Calculated properties

Within PET-OMat-S (machine-learned potential), ZnSnPAs (space group Pmm2, orthorhombic) (uniaxial [010] strain of +0.5%) (remark: without LO-TO splitting) is found to have a maximum zone-center phonon frequency (no LO-TO splitting) of 300 cm^-1.

Within PBEsol, TaVN (space group P4/nmm) (remark: without LO-TO splitting) is found to have a maximum zone-center phonon frequency (no LO-TO splitting) of 567 cm^-1.

wurtzite InAs (space group P63mc) was studied in PBE+D3 (remark: without LO-TO splitting), where its maximum zone-center phonon frequency (no LO-TO splitting) equals 209 cm^-1. In the lab, InAs (P63mc) shows a highest zone-centre phonon of 217.2 cm⁻¹ (nanostructure, 78 K, Raman scattering).

Within rev-vdW-DF2, Hg2Cd (space group I4/mmm, tetragonal) (remark: without LO-TO splitting) is found to have a maximum zone-center phonon frequency (no LO-TO splitting) of 83 cm^-1.

Within PBEsol, LiRh2As (space group Fm-3m, cubic) (P = 12 GPa) (remark: without LO-TO splitting) is found to have a maximum zone-center phonon frequency (no LO-TO splitting) of 477 cm^-1.

MnCoAgGe (space group F-43m, cubic) was studied in PET-OMat-S (machine-learned potential) (remark: without LO-TO splitting), where its maximum zone-center phonon frequency (no LO-TO splitting) equals 202 cm^-1.

delafossite LuAgO2 (space group R-3m) was studied in PBEsol (remark: without LO-TO splitting), where its maximum zone-center phonon frequency (no LO-TO splitting) equals 620 cm^-1.

Ga4As3P (space group Pmm2) was studied in PBEsol (remark: without LO-TO splitting), where its maximum zone-center phonon frequency (no LO-TO splitting) equals 348 cm^-1.

Within PET-OMat-S (machine-learned potential), AlBNAs (space group R3m, rhombohedral) ((10-10) plane strained biaxially by -2.25%) (remark: without LO-TO splitting) is found to have a maximum zone-center phonon frequency (no LO-TO splitting) of 861 cm^-1.

Pb2BiTaO6 (space group P4/mmm, tetragonal) was studied in SevenNet-0 (machine-learned potential) (remark: without LO-TO splitting), where its maximum zone-center phonon frequency (no LO-TO splitting) equals 762 cm^-1.

Within GFN1-xTB (tight binding), Ge5Si (space group P3m1) (+1.5% biaxial strain in the (11-20) plane) (remark: without LO-TO splitting) is found to have a maximum zone-center phonon frequency (no LO-TO splitting) of 308 cm^-1.

Cd4Te3Se (space group P-43m) was studied in LDA (remark: without LO-TO splitting), where its maximum zone-center phonon frequency (no LO-TO splitting) equals 174 cm^-1.

anti-Ruddlesden-Popper Ca4Sb2O (keeping the Ca4Bi2O lattice) was studied in r2SCAN+rVV10 (remark: without LO-TO splitting), where its maximum zone-center phonon frequency (no LO-TO splitting) equals 328 cm^-1.

MgIn3 (space group P4/mmm, tetragonal) (relaxed from P4/mmm) was studied in LDA (remark: doubtful; without LO-TO splitting), where its maximum zone-center phonon frequency (no LO-TO splitting) equals 210 cm^-1.

WGe2 (tungsten digermanide) (space group I4/mmm, tetragonal) (+1% (100) biaxial strain, out-of-plane dimension fixed) was studied in PBEsol (remark: without LO-TO splitting), where its maximum zone-center phonon frequency (no LO-TO splitting) equals 260 cm^-1.

ordered Sn0.25Ge0.125Si0.625 (space group Cmm2, orthorhombic) was studied in GFN1-xTB (tight binding) (remark: without LO-TO splitting), where its maximum zone-center phonon frequency (no LO-TO splitting) equals 467 cm^-1.

Within PET-MAD-S 1.6+D3(BJ) (machine-learned potential), AsPN2I4 (space group Cm, monoclinic) (remark: without LO-TO splitting) is found to have a maximum zone-center phonon frequency (no LO-TO splitting) of 1091 cm^-1.

Within PET-OMat-S (machine-learned potential), Mn3Co3Ni2N2 (space group P-4m2, tetragonal) (remark: without LO-TO splitting) is found to have a maximum zone-center phonon frequency (no LO-TO splitting) of 631 cm^-1.

Within PET-OMAD-S+D3(BJ) (machine-learned potential), InTe (space group P63/mmc) (remark: without LO-TO splitting) is found to have a maximum zone-center phonon frequency (no LO-TO splitting) of 209 cm^-1.

Within PBEsol, CsCl-type ruthenium monoaluminide ((111) plane strained biaxially by +0.5%) (remark: without LO-TO splitting) is found to have a maximum zone-center phonon frequency (no LO-TO splitting) of 326 cm^-1.

AlCu (space group R-3m, rhombohedral) (uniaxial [0001] strain of +2.4%) was studied in PW91 (remark: without LO-TO splitting), where its maximum zone-center phonon frequency (no LO-TO splitting) equals 284 cm^-1.

ordered In0.5Al0.5N (space group P3m1, trigonal) was studied in PBEsol (remark: without LO-TO splitting), where its maximum zone-center phonon frequency (no LO-TO splitting) equals 707 cm^-1.

Within PBEsol, L12 LiAl3 (+1.5% strain along the [111] axis, no transverse cell relaxation) (remark: without LO-TO splitting) is found to have a maximum zone-center phonon frequency (no LO-TO splitting) of 370 cm^-1.

Nb2TiRe (space group P2/m, monoclinic) ((001) plane strained biaxially by +2.4%) was studied in PET-OMAD-S (machine-learned potential) (remark: without LO-TO splitting), where its maximum zone-center phonon frequency (no LO-TO splitting) equals 247 cm^-1.